According to DFT-PBEsol, half-Heusler HfPtSn has a formation enthalpy of -0.99 eV/atom.
At the DFT (LDA) level, antifluorite rubidium(I) oxide shows a formation enthalpy of -1.19 eV/atom. As measured, it has a formation enthalpy of -339 kJ/mol (298 K).
At the vdW-DF2 level, sanmartinite (zinc tungsten oxide) shows a formation enthalpy of -2.24 eV/atom. As measured, it has a formation enthalpy of -1230.9 kJ/mol (monoclinic, 298 K).
At the optB88-vdW level, cubic calcium zirconium trioxide (Pm-3m) shows a formation enthalpy of -3.42 eV/atom. In experiments on CaZrO3 (Pnma), the formation enthalpy is -1766.9 kJ/mol (298 K).
According to DFT-r2SCAN, rock-salt burnt lime has a formation enthalpy of -3.23 eV/atom. In the lab, it shows a formation enthalpy of -151.9 kcal/mol (cubic).
According to r2SCAN+rVV10, Ce3Ga3Ge2O10S3 (P-62c) has a formation enthalpy of -2.39 eV/atom.
According to PET-OMATPES (a learned potential that was trained on r2SCAN), at its own relaxed structure and not DFT's, rhodochrosite (manganous carbonate) has a formation enthalpy of -1.73 eV/atom. Experiment gives MnCO3 (R-3c) a formation enthalpy of -1.856 eV/atom (single crystal, 298 K).
According to PBE+D3, Hf3Si2 (P4/mbm) has a formation enthalpy of -0.87 eV/atom.
According to HSE06+D3, CaCl2-type calcium dibromide has a formation enthalpy of -2.26 eV/atom. Experimentally, it has a formation enthalpy of -161.3 kcal/mol.
At the DFT-r2SCAN level, cubic Laves phase ytterbium dialuminide shows a formation enthalpy of -0.49 eV/atom.
According to BEEF-vdW, γ-caesium lead triiodide has a formation enthalpy of -1.08 eV/atom. In the lab, it shows a formation enthalpy of -538.9 kJ/mol (solution calorimetry in DMSO).
According to revPBE+D3, CaZn2P2 (P-3m1) has a formation enthalpy of -0.72 eV/atom.